Calculated properties

With LDA, we obtain for SiTe2 (space group Ibam) a volume of 30.9 Å³/atom.

Calculations on NbCo2 (space group Immm) with optB88-vdW yield a volume of 13.0 Å³/atom. Experimentally, NbCo2 (Fd-3m) has a volume of 12.95 Å³/atom (diffraction).

Calculations on thortveitite-type cobalt(II) pyrophosphate with MACE-MPA-0 (machine-learned potential) yield a volume of 11.3 Å³/atom. When Co2P2O7 (C2/m) is measured, the volume is 11.36 Å³/atom (298 K, diffraction).

With revTPSS, we obtain for monoclinic AuRb4Br2Cl (space group P2/m, No. 10) a volume of 41.8 Å³/atom.

With PET-MAD-S 1.6 (machine-learned potential), we obtain for hexagonal zinc telluride (space group P63mc, No. 186) (+1.5% biaxial strain in the (10-10) plane) a volume of 29.1 Å³/atom. Experimentally, unstrained ZnTe (P63mc) has a volume of 27.59 Å³/atom (diffraction).

With WC, we obtain for orthorhombic Mg3Se2Te (space group Imm2, No. 44) a volume of 28.8 Å³/atom.

With r2SCAN, we obtain for orthorhombic MoTi3Si2 (space group Fmm2, No. 42) (-1% uniaxial strain along [010]) a volume of 15.0 Å³/atom.

With rev-vdW-DF2, we obtain for CdAt2 (space group P-3m1) a volume of 40.4 Å³/atom.

With PBEsol, we obtain for orthorhombic Sr2SnO4 (distrontium stannate) (space group Cmce, No. 64) (-3% biaxial strain in the (100) plane) a volume of 14.3 Å³/atom.

Calculations on rhombohedral Ag2ScNaCl6 (space group R3, No. 146) with r2SCAN yield a volume of 23.9 Å³/atom.

With r2SCAN, we obtain for trigonal W3Ta2TiN6 (space group P3m1, No. 156) a volume of 10.3 Å³/atom.

With PET-OMAD-S (machine-learned potential), we obtain for Cd3ZnS2Te2 (space group R3m) a volume of 27.7 Å³/atom.